- CHf$_3$N$_2$ in Immm: r2SCAN meta-GGA volume 12 Å³/atom
- As$_3$GaIn$_2$ in I-4m2: r²SCAN+rVV10 volume 26 Å³/atom
- CuPd$_2$Ti in Pmmn: r2SCAN meta-GGA volume 14 Å³/atom
- B$_3$Li$_3$Nd$_2$O$_9$ in P2$_1$/c: r2SCAN meta-GGA volume 10 Å³/atom [lab value: volume 10.29 Å³/atom (diffraction)]
- Ti2AlN in P63/mmc: r²SCAN+rVV10 volume 13 Å³/atom
- Ba$_3$In$_2$O$_9$W in P-3m1: HSE06 hybrid DFT volume 14 Å³/atom
- BaMnTeO6 in P312: r²SCAN+U+rVV10 volume 14 Å³/atom
- GeNV$_2$ in P6$_3$/mmc: GGA-PBEsol volume 11 Å³/atom
- Mg$_2$O$_{24}$S$_6$SnTi in R3: r²SCANh volume 13 Å³/atom
- Bi$_4$Pr$_2$Zn in P-4m2: r²SCAN+rVV10 volume 30 Å³/atom
- CuO$_6$V$_2$ in P-1: r²SCAN+U volume 12 Å³/atom
- Ge$_2$KN$_3$ in Cmc2$_1$: r2SCAN meta-GGA volume 13 Å³/atom
- HfO$_6$V$_2$ in Pbcn: r²SCAN+U volume 10 Å³/atom
- Ge2TeSe in Pm: r2SCAN meta-GGA volume 26 Å³/atom
- Bi8CdSnGe6Se20 in P3m1, no spin: r²SCAN+rVV10 volume 26 Å³/atom
- B$_6$Nb$_2$V in P6/mmm: r2SCAN meta-GGA volume 9 Å³/atom
- NdPd3S4 in Pm-3n: r2SCAN meta-GGA volume 19 Å³/atom
- O$_{16}$OsZn$_{15}$ in P1: r2SCAN meta-GGA volume 12 Å³/atom
- TlCaCl3 in Pnma: r²SCAN+rVV10 volume 28 Å³/atom
- BeC$_7$Si$_4$V$_{20}$ in Cmm2: r2SCAN meta-GGA volume 11 Å³/atom
- Te$_3$Zr in P2$_1$/m: vdW-DF-cx volume 28 Å³/atom [lab value: volume 28.95 Å³/atom (293 K, diffraction)]
- Sr3Rh(CN)3 in P63/m: r2SCAN meta-GGA volume 19 Å³/atom
- Ni$_3$SiZr$_2$ in P6$_3$/mmc: r2SCAN meta-GGA volume 14 Å³/atom
- TlBiSe2 in R-3m: r²SCANh volume 30 Å³/atom